a (1 0 0)-oriented CuBiOTe surface (space group P4/nmm) (8.0 Å slab) was studied in DFT (PBEsol), where its ionization energy equals 3.8 eV. a (1 0 0)-oriented K2HgO2 surface (space group I4/mmm) (7.8 Å slab) was studied in revPBE+D3(BJ), where its calculated minimum direct band gap equals 1.240 eV. Within MACE-MPA-0 (machine-learned potential), CdCl2 (space group R-3m) (remark: doubtful: it includes the strain energy of another functional's geometry) is found to have a heat of formation of -1.2 eV per atom. Experimentally, it has a formation enthalpy of -1.35 eV/atom (trigonal). Within DFT-LDA, the (010) surface of LaYSc2O6 (space group Cm) (6.8 Å film) is found to have an ionization energy of 4.7 eV. Within DFT-LDA, Co4Cu (space group Immm) is found to have an average volume per atom of 10 Å³ per atom. Hf2Zr3N5 (space group Immm) was studied in PET-OMat-S (machine-learned potential), where its average volume per atom equals 12 Å³ per atom. A thin (110)-oriented layer of CsI (t ≈ 10 Å, outermost Cs atoms replaced with Tl) was studied in DFT-LDA, where its ionization energy equals 5.7 eV. Ga4Te3Se (space group P3m1) was studied in PBE+D3(BJ), where its calculated max. energy gap near EF equals 0.276 eV and its calculated energy gap between occupied and unoccupied states equals 0.276 eV. a (11-20)-oriented HfTiC2 surface (space group R-3m) (9.4 Å slab) was studied in DFT (PBE), where its vacuum work function equals 3.6 eV. Within DFT (PBEsol), a (11-20)-oriented TiS surface (space group P-6m2) (8.1 Å slab) is found to have a surface energy γ of 2.0 J/m2. Within DFT (PBEsol), In4AlP5 (space group Cm) is found to have a calculated max. energy gap near EF of 0.980 eV and a calculated energy gap between occupied and unoccupied states of 0.980 eV. In the lab, Al0.2In0.8P (P63mc) shows a band gap of 1.8 eV (nanostructure, 300 K, broad cathodoluminescence peak assigned to the shell). Within DFT (PBEsol), arsenic incorporated on the germanium sublattice in GeSi9 (space group I-4) (substitution level 1/4) is found to have a ΔE_sub of 0.4 eV. Within DFT-LDA, CdZnCl4 (space group P2/m) is found to have a conduction-band effective mass of 0.34 m_0. Within r2SCAN meta-GGA, HfTiO4 (space group C2/m) is found to have an a of 12.63 angstrom, a b-axis lattice constant of 3.851 angstrom, a cell parameter along the c axis of 6.762 angstrom, a density ρ of 6.123 g/cm^3, a ⟨dNN⟩ of 1.903 angstrom and a conventional unit cell angle β of 106.7 °. In the lab, HfTiO4 (Pbcn) shows a density of 7.21 g/cm³. a (1 1 0)-oriented SrCaOsH6 surface (space group F-43m) (10.4 Å slab) was studied in SCAN, where its electron affinity (EA) equals 1.8 eV. Within DFT (PBEsol), neutral interstitial boron in C54 TiSi2 (Si-rich environment, 36 atoms per supercell) is found to have a ΔEf of 0.7 eV. RbAuIBr2 (space group P-1) was studied in MS2 (remark: doubtful: the gap is so narrow that the bands may be inverted), where its conduction-band effective mass equals 0.11 m_0. Within DFT (PBEsol), PtNiGeSi (space group Pmc2_1) is found to have a Debye temperature ΘD from the average sound velocity of 379.1 K. a (10-10)-oriented RhCo2 surface (space group P-3m1) (4.5 Å slab) was studied in DFT (PBE), where its ⟨dNN⟩ equals 2.423 angstrom, its vertical distance between the film's topmost and bottommost nuclei equals 3.292 angstrom and its minimum distance between any two atoms equals 2.367 angstrom. Within HSE06@PBE, BaHfO2S (space group P4mm) is found to have a calculated max. energy gap near EF of 4.232 eV and a calculated energy gap between occupied and unoccupied states of 4.232 eV. HfZrSe2Te2 (space group Pm) was studied in PBE+D3(BJ), where its average volume per atom equals 26 Å³ per atom. Within DFT (PBEsol), a neutral silicon monovacancy (site 1 of 5) in SnSi5C6 (space group P3m1) (48 atoms/cell) is found to have a total magnetic moment per cell of 0.025 μ_B and a largest single-site spin moment (m_max) of 0.003 μ_B. A neutral tungsten monovacancy (next to 1 Ge and 9 Si) in W2GeSi3 (space group Pm) (24 atoms/cell) was studied in DFT (PBEsol), where its DOS near EF (about ±0.4 eV) equals 0.142 states/eV per atom. a (0 0 1)-oriented Co3Ni2 surface (space group C2/m) (7.7 Å slab) was studied in DFT (PBEsol), where its vacuum work function equals 4.6 eV. Within DFT (PBEsol), β-brass (CuZn) (space group Pm-3m) is found to have an a of 2.904 angstrom, a density ρ of 8.746 g/cm^3, a ⟨dNN⟩ of 2.515 angstrom and a minimum distance between any two atoms of 2.515 angstrom. As measured, it has a = 2.956 Å (CsCl type (B2)) and a density of 8.32 g/cm³ (zhanghengite, calculated from X-ray cell). IrNiCu2Al4 (space group Cmmm) was studied in DFT (PBE), where its DOS near EF (about ±0.4 eV) equals 0.337 states/eV per atom. η-TiNi3 (space group P63/mmc) was studied in PET-OMat-S (machine-learned potential), where its heat of formation equals -0.5 eV per atom. When TiNi3 (P63/mmc) is measured, the formation enthalpy is -33.5 kcal/mol (hexagonal, 298 K). a (11-20)-oriented CSi3 surface (space group R3m) (6.8 Å slab) was studied in DFT (PBE), where its DOS near EF (about ±0.2 eV) equals 0.320 states/eV per atom. Within DFT (PBEsol), a (11-20)-oriented TaNbCN surface (space group R-3m) (4.7 Å slab) is found to have a DOS near EF (about ±0.2 eV) of 0.609 states/eV per atom. Within r2SCAN meta-GGA, zinc incorporated on the aluminum sublattice (next to 4 P) in In2Al2P3As (space group Pmm2) (substitution level 1/8) is found to have an a of 4.054 angstrom, a b-axis lattice constant of 8.079 angstrom, a cell parameter along the c axis of 5.748 angstrom, a mean dopant–neighbour distance over the 4 closest atoms of 2.400 angstrom and a change in average atomic volume of -0.137 %. Within DFT (PBE), Cs4Pb2SnGeI12 (space group Pm) is found to have a conduction-band effective mass of 0.62 m_0. Within DFT (PBEsol), a (0 0 1)-oriented FeSb2 surface (space group Pnnm) (6.2 Å slab) (remark: doubtful) is found to have a DOS near EF (about ±0.2 eV) of 0.913 states/eV per atom.